formula & space group & system & method & remark & result & measured \\
\hline
DyNiPt3Al5 & Cm & - & r2SCAN & - & average volume per atom 15.8 Å³/atom & - \\
CsTaB6O12 & R-3 & - & r²SCAN+rVV10 & - & magnetic moment 0.00 μB/atom & - \\
42 nm of Si with 4×10²⁰ cm⁻³ As on 1×10¹⁸ cm⁻³ B, after 0.0014 s at 1250 °C with 4 times the interstitials & - & - & r²SCAN solubility by mass action in a pair-diffusion simulation & - & active dopant concentration at the surface 22.9 10¹⁹ cm⁻³ & - \\
triclinic Pb$_3$Mg$_4$TiO$_{12}$ & P1, no. 1 & - & G0W0@r²SCAN & - & computed fundamental band gap from G₀W₀ 2.92 eV & - \\
LiGdCu2P2 & P-3m1 & - & r2SCAN & - & crystallographic density D$_x$ 6.46 g/cc; formation energy with respect to competing phases -45 meV/atom; E$_{coh}$ 4.26 eV/atom; DOS at E$_F$ 0.05 per eV per atom & - \\
1T-lithium titanium disulfide & - & face: (0 0 1) & r²SCAN+rVV10, with faces that PET-OMat relaxed and DFT didn't & - & formation energy of a 5 nm nanoparticle (slabs relaxed with an MLIP only) -1.589 eV/atom & - \\
trigonal InSnAsO$_6$ & P312, no. 149 & - & r²SCAN+rVV10 & - & crystallographic density D$_x$ 6.61 g/cc; E$_{coh}$ 4.61 eV/atom & - \\
cubic AcPt & Fm$\bar{3}$m, no. 225 & - & PBE & - & crystallographic density D$_x$ 11.66 g/cc; formation energy with respect to competing phases -116 meV/atom; E$_{coh}$ 5.76 eV/atom; DOS at E$_F$ 0.49 per eV per atom & - \\
trigonal CaAs$_2$O$_6$ & P$\bar{3}$1m, no. 162 & - & HSE06 & - & computed smallest direct band-gap energy E$_g$,dir 6.01 eV & - \\
tetragonal Cs$_2$Pt$_5$GaP$_2$(0 0 1) slab & P4/mmm, no. 123 & - & r²SCAN+rVV10 & - & surface energy γ 0.14 J/m^2 & - \\
KAuF6 & R-3 & - & r2SCAN & - & crystallographic density D$_x$ 4.98 g/cc; formation energy with respect to competing phases -124 meV/atom; E$_{coh}$ 2.89 eV/atom & - \\
orthorhombic CsNO$_2$ (caesium nitrite) & Imm2, no. 44 & - & r²SCAN+rVV10 & - & magnetic moment 0.00 μB/atom & - \\
Pt5Sn & P-62m & - & r2SCAN & - & E$_f$ -0.20 eV/atom & - \\
wurtzite beryllium telluride & - & - & HSE06 & - & magnetic moment 0.00 μB/atom & - \\
Nb-doped WS$_2$ (10^20.7 cm⁻³) grown at 1100 °C with an anion share of 0.85 & - & - & VASP (PBEsol) & in holes, at the solubility limit & log10 of the doping limit in cm⁻³ 20.95 & - \\
β-divanadium pentoxide & P2$_1$/m, no. 11 & hydrogen interstitial & r²SCAN+rVV10, against HSE06's band edges & - & depth of the defect's deepest level from the nearer band edge 0.22 eV; H$_i$ donor level below the CBM 0.22 eV & - \\
surface composed of NC–Si–Si–CH$_3$ dimers & - & - & PBE & - & strain plus steric repulsion energy 0.06 eV per dimer & - \\
tetragonal LaCuOS (lanthanum copper oxysulfide) & P4/nmm, no. 129 & - & HSE06 & - & E$_f$ -2.22 eV/atom & - \\
orthorhombic Ba$_2$CuAu(0 0 1) slab & Amm2, no. 38 & - & PBE & - & surface energy γ 0.26 J/m^2 & - \\
Pd3AuH2 & Cmmm & (130) surface & r²SCAN+rVV10 & - & surface energy γ 1.43 J/m^2 & - \\
Ge: germanium with 2 C added and 3 Ge removed, structure eacf4d & - & - & our DFT code (PBEsol) & - & energy difference ΔE with respect to the starting configuration -0.11 eV & - \\
orthorhombic SnTe (stannous telluride) & Pnma, no. 62 & - & r²SCAN+rVV10 & - & computed smallest direct band-gap energy E$_g$,dir 0.76 eV & SnTe (NaCl type, Fm-3m): band gap = 0.18 eV (at L) \\
orthorhombic BaCa$_2$Sb$_2$ & Pnma, no. 62 & - & r2SCAN & - & computed energy gap 0.97 eV & - \\
tetragonal ordered Zr$_{0.5}$Ti$_{0.5}$O$_2$ & I$\bar{4}$m2, no. 119 & - & r2SCAN & - & E$_f$ -3.48 eV/atom & ZrTiO4 (alloy, Pbcn): formation enthalpy = -2024 kJ/mol (298.15 K, oxide-melt solution calorimetry) \\
cubic YWTc$_2$ & Fm$\bar{3}$m, no. 225 & - & r²SCAN+rVV10 & - & average volume per atom 16.7 Å³/atom & - \\
GaSb, doped with 10^20.62 cm⁻³ Zn, grown at 700 °C with anion share 0.8 & - & - & VASP (PBEsol with hybrid band edges) & - & log10 hole carrier concentration (cm-3) 20.58 & - \\
triclinic LiSi$_{11}$BO$_{24}$ & P1, no. 1 & - & PBEsol & - & crystallographic density D$_x$ 1.54 g/cc & - \\
wolframite-type scandium orthotantalate & P2/c, no. 13 & - & r²SCANh & - & computed energy gap 5.60 eV & - \\
cubic VOs$_2$Be & Fm$\bar{3}$m, no. 225 & - & r2SCAN & - & crystallographic density D$_x$ 14.74 g/cc; formation energy with respect to competing phases 32 meV/atom; E$_{coh}$ 6.49 eV/atom; DOS at E$_F$ 0.49 per eV per atom & - \\
diamond cubic elemental silicon & Fd$\bar{3}$m, no. 227 & - & G0W0@r²SCAN & - & smallest direct energy gap from single-shot GW with r²SCAN orbitals and eigenvalues 3.39 eV; G₀W₀/r²SCAN gap difference E$_g$(direct) − E$_g$(fundamental) 2.07 eV & smallest direct gap = 3.4 eV (diamond, approximate) \\
rhombohedral Ca$_2$Pt$_3$O$_8$ & R$\bar{3}$m, no. 166 & - & r2SCAN & - & crystallographic density D$_x$ 7.67 g/cc; formation energy with respect to competing phases -19 meV/atom; E$_{coh}$ 4.92 eV/atom & - \\
monoclinic Ac$_2$CoRu$_3$B$_4$(1 1 0) slab & C2, no. 5 & spin polarisation off & r2SCAN & - & surface energy γ 1.44 J/m^2 & - \\